Computed values

Within PET-MAD-S 1.6 (machine-learned potential), Cs2GeS3 (space group C2/m) is found to have a V/N of 35 Å³/atom.

Within DD-PBE0+SOC, BaPbLu4O8 (space group Amm2) (-3% equibiaxial strain in (001)) is found to have a calculated energy gap of 4.3 eV.

cubic monocalcium silicate perovskite (+1.5% equibiaxial strain in (110)) was studied in PBEsol, where its ε_s equals 25. Experimentally, unstrained CaSiO3 (wollastonite, P-1) has a static permittivity of 6.17 (293 K).

Within DSH, NaK2OCl (space group P4/mbm) is found to have a calculated energy gap of 4.9 eV.

Within r2SCAN, Heusler NbNi2Sn is found to have a V/N of 15 Å³/atom. In the lab, it shows a volume of 14.74 Å³/atom (diffraction).

Within AM05, TiN (space group Cm) is found to have a V/N of 10 Å³/atom. In experiments on TiN (Fm-3m), the volume is 9.49 Å³/atom (diffraction).

GdAgO (space group P4/nmm) was studied in r2SCAN, where its shear sound speed (polycrystalline) equals 1.890 km s⁻¹ and its Debye temperature (elastic) equals 236.5 K.

Within PET-OMat-S (machine-learned potential), ScRhNiLi (space group F-43m) is found to have a lowest optical-branch frequency at the BZ center (negative for an imaginary mode) of 143.0 cm^-1.

HgMg3S4 (space group R3m) was studied in PET-MAD-S 1.6+D3(BJ) (machine-learned potential), where its arithmetic mean of the Voigt and Reuss shear moduli equals 17.83 GPa, its aggregate Young's modulus Y (VRH) equals 48.62 GPa, its stiffness matrix element C11 equals 88.53 GPa, its stiffness matrix element C12 equals 47.61 GPa, its stiffness matrix element C13 equals 40.91 GPa and its stiffness matrix element C33 equals 96.24 GPa.

Within HSE06+D3, CSbO3 (space group R-3m) (keeping the CBiO3 lattice) is found to have a calculated energy gap of 2.5 eV.

Al2S2IBr (space group Cm) (applied [010]–[100] shear of +1.2%) was studied in rVV10, where its strain energy per atom equals 0.104 meV per atom and its shear stress component equals 0.101 GPa.

YScOSe2 (space group P4/nmm) was studied in r2SCAN, where its lowest optical-branch frequency at the BZ center (negative for an imaginary mode) equals 31.50 cm^-1.